First-principles data

- ScZrPSe in R3m: GGA-PBEsol density of electronic states g(E) within roughly 0.2 eV on either side of the Fermi level 0.291 states/eV per atom, average electron speed at the Fermi level 3.292 10⁵ m/s, arithmetic mean of the Voigt and Reuss shear moduli 60.31 GPa, Young's modulus E in the Hill approximation 152.7 GPa, C11 172.3 GPa, C12 63.00 GPa
- ordered Sn0.5Ge0.5Se, Bi-for-Se substitution (BiSe) (next to 2 Ge and 1 Sn) in a sheet, 1-in-16 replacement: HSE (remark: doubtful: it relaxed to a cell whose proportions differ from the given one's by over 8%) energy of substitution 1.83 eV
- intermetallic MnFe2Al in F-43m, neutral Al antisite on the Mn site (AlMn), 32-atom supercell, referenced to the pure elements: r²SCAN (remark: doubtful: the cell may not be fully relaxed) formation energy E_f 0.07 eV
- intermetallic LuRe2 in P6_3/mmc: GGA-PBEsol ΔEf -0.27 eV per atom
- calcium palladium antimonide CaPd2Sb in Pnma, (110)-oriented surface, t_film = 7.8 Å: r²SCAN density of electronic states g(E) within roughly 0.2 eV on either side of the Fermi level 0.557 states/eV per atom
- niobium gallium carbide Nb3GaC in Cmcm: GGA-PBEsol reflectivity R(λ = 589 nm) 51.00 %, n at 589 nm 3.480, n at 193 nm 2.006, k (193 nm) 2.170
- CaBi in P4/mmm, neutral C interstitial, 32-atom cell, Bi-rich: r²SCAN formation energy E_f 2.74 eV
- (001)-oriented intermetallic YNi2Zn4 surface in P4_2/mnm, t_film = 6.0 Å: r²SCAN theoretical bandgap energy 0.00 eV
- Hf2VPt in P4/mmm, (110) surface, 4.6 Å film: r²SCAN mean nearest-neighbor separation 2.603 Å, film thickness t from the outermost nuclear positions 2.551 Å, closest atom–atom distance 2.569 Å
- hafnium telluride HfTe in P4/nmm: HSEsol theoretical bandgap energy 0.00 eV
- intermetallic MoMnFeGa in F-43m, Sn-for-Ga substitution (SnGa), 1-in-8 replacement: r2SCAN+rVV10 density of electronic states g(E) within roughly 0.4 eV on either side of the Fermi level 0.349 states/eV per atom
- intermetallic ZrAgAl in P31m, neutral Ag self-interstitial (Ag(i)), 27-atom supercell, referenced to the pure elements: MACE-MPA-0 (machine-learned potential) formation energy E_f 1.77 eV
- (010)-oriented GeSi5 surface in P2/c, H-passivated thin film, t = 10.9 Å: HISS theoretical bandgap energy 2.08 eV
- Ge6SiC in R3m, neutral Si vacancy defect (VSi), 32-atom supercell, referenced to the pure elements: DFT-LDA (remark: doubtful: it includes the strain energy of another functional's geometry) formation energy E_f 3.06 eV
- (101)-oriented scheelite HfGeO4 surface, t_film = 13.2 Å: HSE theoretical bandgap energy 5.14 eV
- titanium niobium germanide TiNb2Ge in Cmcm: PET-MAD-S 1.6 (machine-learned potential) highest phonon frequency at q = 0 for the cell used in the calculation 261.9 cm-1, energy of mixing ΔE_mix (reference states: Ti3Ge and Nb3Ge, both in space group Cmcm) 40.98 meV per atom
- Ba2SH2 in P-3m1, As substituting for S, 1 in 6: HSE energy of substitution 3.32 eV
- (010)-oriented intermetallic Ba2AuCu surface in Amm2, t_film = 9.1 Å: HSE (remark: doubtful: it includes the strain energy of another functional's geometry) surface energy per unit area 0.50 J/m^2
- wolframite-type ScNbO4 in P2/c, Sn substituting for Nb, 1 in 8: HISS theoretical widest DOS gap near the Fermi level EF 4.768 eV, theoretical HOMO-LUMO energy gap ΔEHL 0.242 eV, net spin magnetic moment per cell 1 μB, maximum spin magnetic moment on a single atom 0.404 μB [experiment: undoped ScNbO4 (monoclinic wolframite-type, P2/c): band gap 4.8 eV (powder, UV-vis diffuse reflectance)]
- (10-10)-oriented intermetallic Sc3Ru2Ir surface in P-3m1, t_film = 7.8 Å: MS-PBEl (remark: doubtful: it includes the strain energy of another functional's geometry) surface energy per unit area 2.28 J/m^2
- SiO2 in P1, neutral Si vacancy defect (VSi) (site 3 of 3), 48-atom cell, O-rich growth conditions: r2SCAN+rVV10 formation energy E_f 3.58 eV
- titanium vanadium oxide TiV3O8 in C222: r²SCAN magnetization M 0.25 μB per atom
- zirconium cobalt nickel antimonide Zr2CoNiSb2 in I-42d, (110)-oriented surface, t_film = 4.3 Å: r2SCAN+rVV10 workfunction 3.93 eV
- V3Mn2ReCo3Pt3 in P-1: vdW-DF2 (remark: doubtful: it includes the strain energy of another functional's geometry) energy of mixing ΔE_mix (reference states: VMnCoPt and VReCoPt, both in space group Pmmm) -9.161 meV per atom